DFT results

Compound	Space group	System	Method	Remark	Highest zone-center phonon frequency [cm⁻¹]	experiment
Ge9Si	I-4m2	-	GFN1-xTB (tight binding)	without LO-TO splitting	311	-
B3 zinc oxide	-	-1.5% [111] uniaxial strain	Tersoff (force field)	without LO-TO splitting	667	ZnO (P63mc): highest zone-centre phonon 552 cm⁻¹ (the silent B1 mode, at 10 K, by inelastic neutron scattering, on a single crystal)
HfScW₂Mo₂	#44	-	PET-MAD-S 1.6 (machine-learned potential)	without LO-TO splitting	306	-
ordered InSe₀.₅S₀.₅	#160	-	optB88-vdW	without LO-TO splitting	257	-
Zn2SSe	P-4m2	+0.5% biaxial strain in the (001) plane	Stillinger-Weber (force field)	without LO-TO splitting	439	-
TiNbCAs	#160	-	PET-OMat-S (machine-learned potential)	without LO-TO splitting	585	-
Sr₂ZnN₂	#139	-	PET-MAD-S 1.6 (machine-learned potential)	without LO-TO splitting	679	-
PbSn₄Se₅	#139	-	PET-OMat-S (machine-learned potential)	without LO-TO splitting	140	-
CdHgSSe	#160	+1.6% [0001] uniaxial strain	DFT-PBEsol	without LO-TO splitting	252	-
Hf2W3N5	I4/mmm	-	MACE-MPA-0 (machine-learned potential)	without LO-TO splitting	558	-
AgCu2Sn	F-43m	-	PET-MAD-S 1.6 (machine-learned potential)	without LO-TO splitting	158	-
Na₂SrCdSb₂	#26	-	DFT-PBEsol	without LO-TO splitting	189	-
MoSTe	#160	+1% [1-100] uniaxial strain	rVV10	without LO-TO splitting	388	-
CdSiCS	#156	-1.5% [0001] uniaxial strain	SevenNet-0 (machine-learned potential)	without LO-TO splitting	674	-
Cd₃GaC	#221	-	DFT-PBE	without LO-TO splitting	378	-
CsCl-type cesium bromide	#221	external pressure of 6 GPa	DFT-r2SCAN	without LO-TO splitting	117	CsBr (Pm-3m) at ambient pressure: highest zone-centre phonon 76.39 cm⁻¹ (measured phonon dispersion)